DFT results

Task: estimate the HSE06@PBE result for CdZnTe2 (space group P3m1) (-3% uniaxial strain along [11-20], other dimensions held).
Answer: theoretical E_gap 1.34 eV

Q: What does HSE06@PBE give for a free-standing 2D crystal of SnMgO2?
A: The theoretical smallest direct gap is 3.987 eV.

Task: estimate the PBE+D3 result for zinc blende BP (space group F-43m) (remark: doubtful).
Answer: volume per atom 11.6 Å³/atom
Experimentally, it has a volume of 11.77 Å³/atom (diffraction).

Task: estimate the PBEsol result for TiMoSi (space group P-62m).
Answer: average DOS within approximately ±0.2 eV of the Fermi level 0.925 states/eV per atom

Task: estimate the PBEsol result for ordered CdS0.8Se0.2 (space group Imm2) (+2.4% [001] uniaxial strain).
Answer: volume per atom 25.5 Å³/atom

Q: What does WC give for Cs2CuScI6 (space group Fm-3m)?
A: The hole eff. mass (directional harmonic avg.) is 0.641 mₑ.

Task: estimate the PBEsol result for Co3PdSi4 (space group R3) (external pressure of 12 GPa).
Answer: volume per atom 10.8 Å³/atom

Q: What does PBE give for Hf3GeO8 (space group P-4m2) (in the unit cell of Hf3SnO8)?
A: The theoretical E_gap is 0.92 eV.

Task: estimate the r2SCAN result for ScCu (space group Pm-3m) (on the lattice of ScAg).
Answer: bulk modulus K 45 GPa

Task: estimate the r2SCAN result for Sr2TiSnO6 (space group I4/m) (remark: doubtful: it includes the strain energy of another functional's geometry).
Answer: ΔE_f -2.99 eV/atom

Task: estimate the r2SCAN result for Sr2OCl2 (space group Cmmm).
Answer: volume per atom 24.1 Å³/atom

Task: estimate the PBEsol result for Ag3PTe4 (space group I-42m).
Answer: volume per atom 29.4 Å³/atom

Q: What does PET-MAD-S 1.6 (machine-learned potential) give for HfNb3Se8 (space group P-4m2) (external pressure of 1 GPa)?
A: The volume per atom is 22.2 Å³/atom.

Task: estimate the PBE result for ScAlO3 (space group R32) (biaxial ε_∥ = +1%, (0001) plane).
Answer: theoretical E_gap 4.21 eV

Task: estimate the GLLB-SC result for tetragonal perovskite BaTiO3 (ε = +1% along [001], all other strain components zero).
Answer: theoretical smallest direct gap 4.139 eV
Measurements on unstrained BaTiO3 (tetragonal, P4mm) find a smallest direct gap of 3.13 eV (single crystal, 298 K, from k^2 extrapolation, optical absorption edge).

Task: estimate the rev-vdW-DF2 result for ordered Si0.25Ge0.75O2 (space group C2/m).
Answer: hole eff. mass (directional harmonic avg.) 1.357 mₑ

Q: What does LDA give for MnFeCo6 (space group P4/mmm)?
A: The magnetic moment per atom is 0.56 μB per atom.

Task: estimate the LDA result for hexagonal diamond Si (biaxial ε_∥ = +1.5%, (0001) plane).
Answer: hole eff. mass (directional harmonic avg.) 0.254 mₑ, total energy per atom referenced to zero strain 6.203 meV/atom and average in-plane stress (σ_xx + σ_yy)/2 (tensile > 0) 3.236 GPa
As measured, unstrained Si (Fd-3m) has a hole mass of 0.54 m_e.

Q: What does LAK give for NdIrAuSi3 (space group P-6m2)?
A: The magnetic moment per atom is 0.59 μB per atom.

Q: What does PBEsol give for Hf3VO8 (space group C2/m) (+1% uniaxial strain along [010]) (remark: doubtful)?
A: The average DOS within approximately ±0.4 eV of the Fermi level is 0.273 states/eV per atom and the spin polarization ratio near the Fermi energy is 98.98 %.

Task: estimate the r2SCAN result for ScGaO3 (space group P63/mmc).
Answer: theoretical E_gap 3.55 eV

Task: estimate the r2SCAN result for ordered PbSi0.5Ge0.5O4 (space group Pm) (remark: doubtful: the gap is so narrow that the bands may be inverted).
Answer: electron effective mass 0.34 mₑ

Q: What does r2SCAN give for ordered Sn0.2Ge0.1Si0.7 (space group R3m) (+3% equibiaxial strain in (0001), other strain components zero)?
A: The theoretical E_gap is 0.00 eV.

Task: estimate the SevenNet-l3i5 (machine-learned potential) result for Au2PdInSn4 (space group P2/m) (biaxial ε_∥ = -0.75%, (001) plane).
Answer: volume per atom 24.4 Å³/atom